Simulation summary

[DFT (r2SCAN)] Cu6Pt5 (space group No. 1): E_f = -0.1 eV per atom
[hybrid DFT (HSE06)] InNaO2 (space group No. 166): calculated bandgap energy = 3.6 eV; vs expt.: optical gap 3.85 eV (from a Tauc plot, at an unstated temperature, by diffuse reflectance, on a powder)